[GGA-PBE] Fe2Co7Ni [No. 156]: formation energy = 0.04 eV per atom
[GGA-PBE] Ge5SiN8 [No. 216]: lowest optical phonon at the zone centre (negative if imaginary) = 140.3 cm⁻¹, mean electronic relative permittivity = 6.693, long-wavelength refractive index (mean over directions) = 2.587, birefringence (extraordinary less ordinary index) = 0.000
[GGA-PBEsol] Mn3ZnN [No. 221] (remark: not the ground state; doubtful: it includes the strain energy of another functional's geometry): formation energy = -0.24 eV per atom
[LDA] MgCdTe2 [P3m1] (remark: doubtful): static dielectric constant = 9.3
[MACE-MPA-0 (machine-learned potential)] YScInN3 [No. 156]: lowest optical phonon at the zone centre (negative if imaginary) = 63.21 cm⁻¹
[GGA-PBEsol] Al5P4Sb [No. 82]: calculated band gap = 1.27 eV
[r²SCAN] Rb3NbO8 [No. 121], -1.5% isotropic strain within the (100) plane: mean electron effective mass = 2.28 electron masses
[SevenNet-l3i5 (machine-learned potential)] NbSi7C8 [P3m1] (remark: without LO-TO splitting): highest zone-center phonon frequency = 883 cm⁻¹
[GGA-PBEsol] Ga3AlAs4 [Cm], +1% biaxial strain in the (001) plane: energy relative to the unstrained cell = 1.831 meV/atom, mean in-plane stress, positive in tension = 1.276 GPa
[GGA-PBEsol] CoFe [No. 35], biaxially strained by +4.5% in the (010) plane, cell otherwise fixed: mean distance to the nearest neighbour = 2.457 Å, shortest distance from Co to its first shell of neighbours = 2.457 Å, longest distance from Co to its first shell of neighbours = 2.522 Å
[GGA-PBEsol] TaNb2CN2 [Cm]: density of states within about 0.2 eV of the Fermi level = 0.457 states/eV per atom
[GGA-PBEsol] SrLa [No. 65]: highest zone-centre vibration of the computed cell = 100.7 cm⁻¹
[GGA-PBEsol] Ca2TiMoO6 [No. 123], lattice parameters set to Ca2TiMnO6 values: mean distance to the nearest neighbour = 2.020 Å, mean distance from the Mo site to its 6 nearest neighbours = 1.899 Å
[SCAN] LuAlO3 [No. 74], +3% shear, axes [100] and [010]: calculated band gap = 5.12 eV
[TPSS] marcasite-type CrSb2 (remark: not the ground state): net magnetic moment = 0.67 μB per atom [measured: CrSb2 (I4/mcm): saturation moment per atom = 0.4 μB (saturation moment)]
[rVV10] GeSc2S2Te2 [R3m]: mean electron effective mass = 0.53 electron masses
[PET-OMAD-S (machine-learned potential)] Sn3Ge3N8 [C2] (remark: without LO-TO splitting): highest zone-center phonon frequency = 791 cm⁻¹
[GGA-PBEsol] WC-type VN: mean Fermi velocity = 2.544 10⁵ m/s
[WC] Ti3Cu [No. 223] (remark: doubtful: the average over energy may be far from the value at the Fermi level itself, and can even change the other way): density of states within about 0.2 eV of the Fermi level = 1.262 states/eV per atom
[PBE+D3(BJ)] Ga4Se3S [No. 156], -2% isotropic strain within the (0001) plane: mean electron effective mass = 0.43 electron masses
[r²SCAN] CuGaS2 [No. 166], -3% isotropic strain within the (0001) plane: lattice constant a = 3.421 Å, lattice constant c = 17.80 Å, density = 5.449 g/cm³, mean distance to the nearest neighbour = 2.462 Å, shortest distance from Ga to its first shell of neighbours = 2.454 Å, longest distance from Ga to its first shell of neighbours = 2.454 Å [measured: unstrained CuGaS2 (gallite, I-42d): density = 4.36 g/cm³]
[GGA-PBE] B2AlP2As [No. 156], -1.2% uniaxial strain parallel to [0001]: lattice constant a = 3.492 Å, lattice constant c = 8.669 Å, density = 3.365 g/cm³, mean distance to the nearest neighbour = 2.035 Å, shortest distance from P to its first shell of neighbours = 1.947 Å, longest distance from P to its first shell of neighbours = 2.104 Å
[r²SCAN] Sc2InN3 [No. 12], 44% unlike-species pairs, C2/m ordering: volume = 11.9 Å³ per atom
[mBJ] WSeTe [No. 186]: calculated band gap = 0.96 eV
[GGA-PBE] HfTaSe4 [No. 12]: density of states within about 0.2 eV of the Fermi level = 0.339 states/eV per atom
[GGA-PBEsol] GaAlNP [P3m1]: lowest optical phonon at the zone centre (negative if imaginary) = 109.8 cm⁻¹
[GGA-PBE] MnNiC2O6 [No. 148] (remark: doubtful): hole mass (harmonic mean over directions) = 3.697 m_e
[SevenNet-l3i5 (machine-learned potential)] AlGaO3 [No. 155]: formation energy = -2.41 eV per atom
[GGA-PBE] Ga3AlN4 [No. 26]: lattice constant a = 3.195 Å, lattice constant b = 11.06 Å, lattice constant c = 5.194 Å, density = 5.285 g/cm³, mean distance to the nearest neighbour = 1.934 Å, shortest distance from N to its first shell of neighbours = 1.899 Å
[PET-OMat-S (machine-learned potential)] Ti2VMoN2 [No. 44], +1% uniaxial strain parallel to [010]: volume = 12.1 Å³ per atom
[r²SCAN] Ba2TiPbO6 [No. 38], +3% isotropic strain within the (001) plane (remark: doubtful): hole mass (harmonic mean over directions) = 1.341 m_e, energy relative to the unstrained cell = 20.16 meV/atom
[PET-MAD-S 1.6 (machine-learned potential)] B1 AgF, uniaxial [001] strain of +2.4%, laterally clamped (remark: without LO-TO splitting): highest zone-center phonon frequency = 199 cm⁻¹ [measured: unstrained AgF (Fm-3m): zone-centre TO phonon = 176 cm⁻¹ (low temperature)]